With r2SCAN+D3(BJ)+SOC, we obtain for C7BrF4N [Pna21] (3 GPa) an average volume per atom of 12 Å3/atom. Experiment gives C7BrF4N (Pna21) at ambient pressure a volume of 14.34 Å³/atom (180 K, diffraction).
Calculations on Na2CaGe [Fm-3m] with DFT (r2SCAN) yield an average volume per atom of 24 Å3/atom.
Calculations on TiWNiAl5 [P2] (+1.5% uniaxial strain along [010]) with EAM (force field) (remark: doubtful: it relaxed to a cell whose proportions differ from the given one's by over 8%) yield a ΔE vs. the undeformed cell of 1.065 meV/atom and an applied uniaxial stress (σ > 0 for tension) of 1.369 GPa.
Calculations on BaTi2O5 (barium dititanate) [Pnma] (+0.75% (100) biaxial strain) with hybrid DFT (HSE06) yield a computed minimum direct energy gap of 4.688 eV.
Calculations on ordered In2Se0.5S0.5 [R-3m] with AM05 yield a density of states within about 0.4 eV of the Fermi energy of 0.336 states/eV per atom.
With DFT (LDA), we obtain for MoCo4Pt [F-43m] (+2% biaxial strain in the (001) plane) (remark: doubtful) an average volume per atom of 12 Å3/atom.
With DFT (r2SCAN), we obtain for Au6Si2O7 [P2/c] a formation energy of -1.0 eV atom⁻¹.
Calculations on RbAlBiH [P3m1] with DFT (r2SCAN) yield a bulk modulus of 25 GPa.
With hybrid DFT (HSE06), we obtain for BaSr2Cu4 [Immm] a formation energy of 0.0 eV atom⁻¹.
With DFT-PBEsol, we obtain for YCo3 [R-3m] (uniaxial strain ε = +2.4% along [0001]) an average volume per atom of 14 Å3/atom. When unstrained YCo3 (R-3m) is measured, the volume is 14.77 Å³/atom (diffraction).
Calculations on Hf3Pt4 [I4/mmm] with rSCAN (remark: doubtful: it includes the strain energy of another functional's geometry) yield a formation energy of -1.1 eV atom⁻¹.
With hybrid DFT (HSE06), we obtain for ordered AgSn0.5Si0.5Te2 [P1] (remark: doubtful: it includes the strain energy of another functional's geometry) a configurational energy (Fmm2 ordering taken as zero) of 59.34 meV/atom.
Calculations on Gd2CoAl4Sn2 [I4/mmm] with DFT-PBEsol yield a theoretical density of 6.586 g/cm³, an avg. NN distance rNN of 2.703 Å, an a-axis length of 4.260 Å, a c lattice constant of 19.97 Å and an average Sn-site bond length (9 nearest neighbors) of 3.002 Å.
With DFT-PBEsol, we obtain for Mg4Zn3CdSe8 [C2] an average volume per atom of 25 Å3/atom.
With DFT-PBEsol, we obtain for ordered Zr1.5Ti0.5CPb [P3m1] a formation energy of -0.7 eV atom⁻¹.
Calculations on CdTiO3 [I4/mcm] with TASK (remark: doubtful) yield a CBM effective mass of 0.82 m₀.
Calculations on CoGe2 (cobalt digermanide) [P42/mnm] ((001) plane strained biaxially by +3%, remaining dimensions unchanged) with AM05 yield a density of states within about 0.2 eV of the Fermi energy of 0.595 states/eV per atom, a ΔE vs. the undeformed cell of 25.05 meV/atom and an average in-plane normal stress (+ tensile, − compressive) of 7.748 GPa.
Calculations on AsSeF [P63mc] with DFT (r2SCAN) yield an average volume per atom of 20 Å3/atom.
Calculations on MgSnF6 (magnesium hexafluorostannate) [Fm-3m] (cell parameters taken from MgTiF6) with DFT (r2SCAN) (remark: doubtful) yield an avg. NN distance rNN of 1.903 Å.
With DFT-PBEsol, we obtain for Na3BiSe4 [Cmmm] a density of states within about 0.2 eV of the Fermi energy of 0.406 states/eV per atom.
With DFT-PBEsol, we obtain for CaTiSeO6 [P312] a computed minimum direct energy gap of 2.162 eV.
With PET-OMAD-S (machine-learned potential), we obtain for BAlPSb [P-4m2] an average volume per atom of 19 Å3/atom.
With TASK, we obtain for KSrBi [P4/nmm] a median optical transition energy of 4.795 eV.
Calculations on Mg3V2Se8 [R-3m] with PET-OMAD-S (machine-learned potential) yield a lowest zone-center optical phonon frequency (negative if imaginary) of -50.54 cm^-1.
With hybrid DFT (HSE06), we obtain for Ru3AgCu4 [Cm] (cell parameters taken from Co3AgCu4) a density of states within about 0.2 eV of the Fermi energy of 0.503 states/eV per atom.
Calculations on Mo2SSeTe2 [P3m1] with r2SCAN+D3(BJ) yield an elastic stiffness constant C33 of 51.66 GPa, an elastic stiffness constant C44 of 16.77 GPa and a Poisson's ratio (Hill) of 0.212.
With hybrid DFT (HSE06), we obtain for Hf2ScN [P63/mmc] a computed band gap of 0.0 eV.
Calculations on CsRbOsO4 [I-4] with DFT (r2SCAN) yield a bulk modulus of 16 GPa.
With DD-r2SCANH+SOC, we obtain for BaF2 (barium fluoride) [P4/nmm] (uniaxial strain ε = -1% along [110]) a computed minimum direct energy gap of 11.24 eV. In the lab, unstrained BaF2 (Fm-3m) shows a smallest direct gap of 11.0 eV (far-UV reflectance).
With vdW-DF-cx, we obtain for double perovskite strontium nickel tungstate [I4/m] (uniaxial strain ε = -1% along [001]) (remark: doubtful) a CBM effective mass of 0.73 m₀.
Calculations on CoIn3 [P42/mnm] (uniaxial strain ε = +2.25% along [110]) with PET-OMat-S (machine-learned potential) yield a ΔE vs. the undeformed cell of 2.637 meV/atom and an applied uniaxial stress (σ > 0 for tension) of 1.788 GPa.
Calculations on Ta2SnSe4 [Imm2] (+2.4% (100) biaxial strain) with SevenNet-0 (machine-learned potential) yield a ΔE vs. the undeformed cell of 6.157 meV/atom and an average in-plane normal stress (+ tensile, − compressive) of 1.579 GPa.